First-principles data

formula, space group, functional, result, measured
Ra2OIF, "C2/m, no. 12", r2SCAN+rVV10, main component V_zz of the EFG tensor at O 1.16 ×10²¹ V/m²; η of the EFG at O 0.87; abs(C_Q) for O 0.720 MHz; frequency of the uppermost O NQR line 0.195 MHz; main component V_zz of the EFG tensor at I 3.75 ×10²¹ V/m²; η of the EFG at I 0.90, -
Ca2LaZn2In2, "R-3m, no. 166", r²SCAN, Fermi-level density of states 0.37 per eV per atom, -
CsCu2MoBr8, "C2/m, no. 12", r2SCAN+U+rVV10, Cu 3d projected DOS at the Fermi level (states/eV per Cu atom) 0.56; Mo 4d projected DOS at the Fermi level (states/eV per Mo atom) 0.20; Br 4p projected DOS at the Fermi level (states/eV per Br atom) 0.20, -
CsCu2CoBr8, "P-1, no. 2", HSE, calculated energy gap for one spin direction 3.32 eV, -
Sr2CuHfS5, Cmc21, r²SCAN, "resistivity × MFP, worst axis 854 ×10⁻¹⁶ Ω m²", -
C6H6BrNO2, "P21/c, no. 14", r2SCAN+rVV10, V/N 11 A^3/atom, "volume 11.33 Å³/atom (293 K, diffraction)"
AgBi2SbS5, "Cmc21, no. 36", r2SCAN+rVV10, "pressure derivative of the band gap -27.3 meV/GPa; calculated band-gap deformation potential dE_g/d ln V 1.02 eV; calculated direct band gap deformation potential ∂E_g,dir/∂ln V 0.77 eV; incompressibility K 37.2 GPa", -
lead fluoroberyllate, "I41/amd, no. 141", r2SCAN + SOC, spin splitting ΔE_VB 0.00 meV; valence-band spin-splitting coefficient α 0.00 eV Å; spin-orbit-induced spin splitting in the conduction band 0.00 meV; conduction-band spin-splitting coefficient α 0.00 eV Å, -
Re4Xe3O10F14, "P-1, no. 2", r2SCAN+rVV10, first-neighbor distance r(Re–O) 1.67 Å; first-neighbor distance r(Re–F) 1.85 Å; first-neighbor distance r(Xe–O) 1.98 Å, -
BaSr2S3, "Immm, no. 71", r2SCAN+rVV10, V/N 29 A^3/atom, -
NbCu2Zn, "P4/mmm, no. 123", r²SCAN, mean Nb Bader volume 15.1 Å^3; mean Cu Bader volume 13.5 Å^3; mean Zn Bader volume 12.3 Å^3, -
GdPt, "Pnma, no. 62", r²SCAN, magnetic moment 3.6 μB/atom, "net moment 3.35 μB/atom (at 4.2 K, from the spontaneous magnetisation)"